First-principles data

Calculations on the Ga3Al4Sb7 (172) surface [Imm2] with r²SCAN yield a surface energy of 0.62 J/m². With r²SCAN, over all directions, we obtain for GaAl3N4 [P63mc] a me* of 0.28 m_0. Calculations on gallium monofluoride (GaF) [P4/nmm] with r²SCAN yield a formation energy from the elements of -1.63 eV atom⁻¹. With a hydrogen-like model (on r²SCAN's band mass), we obtain for F replacing O in YMgAlGeO6 [Ibca] (remark: a hydrogen-like estimate) a distance of the deepest charge transition level from the closer band edge, calculated with HSE06 of 0.00 eV and a dopant donor level below the CBM (HSE06) of 0.00 eV. Calculations on Cu in dilute solid solution in HfTiC2 [R-3m] with r²SCAN yield a Cu solution energy E_sol of 1.86 eV, an enthalpy of dissolution per Cu atom at saturation of 1.86 eV, a Cu solute misfit volume ΔV of 9.6 Å^3 and a change in heat of solution ΔH_sol on going from the elemental reference to saturation of 0.00 eV. With r²SCAN, we obtain for AcTiO3 [I4/mcm] a crystallographic density Dx of 8.36 g/cm³, an energy relative to the most stable decomposition products of -28 meV per atom, an atomisation energy per atom of 6.84 eV atom⁻¹ and a density of states at the Fermi level of 0.31 per eV per atom. With r²SCAN, we obtain for Ta2MoC3 [C2/m] a crystallographic density Dx of 12.57 g/cm³, an energy relative to the most stable decomposition products of 100 meV per atom, an atomisation energy per atom of 7.81 eV atom⁻¹ and a density of states at the Fermi level of 0.42 per eV per atom. Calculations on LiBaLaWO6 [P21] with HSE yield a formation energy from the elements of -2.81 eV atom⁻¹. When AlSeI (monoclinic, P21/m) is measured, the density is 3.3 g/cm³. With r²SCAN+rVV10, we obtain for AlSeI [Pnma] a crystallographic density Dx of 4.12 g/cm³, an energy relative to the most stable decomposition products of 18 meV per atom and an atomisation energy per atom of 3.52 eV atom⁻¹. With HSE, we obtain for K2YScSe4 [P2/m] a calculated Eg of 2.50 eV. With a Pourbaix diagram (r²SCAN, with tabulated energies of ions and oxides), we obtain for MnFe4Co6Si [Immm] (pH: 0) an aqueous decomposition free energy ΔG_pbx at 0.34 V and pH 0 of 1.91 eV atom⁻¹, a fraction of non-O, non-H atoms dissolved or released as gas at pH 0 and 0.34 V of 100 % and a volume of O-bearing solid corrosion products normalized to the volume of material consumed (pH 0, 0.34 V) of 0.0. Calculations on Ag3AuIn2(SO4)6 [C2/m] with r²SCANh yield a calculated Eg of 1.72 eV.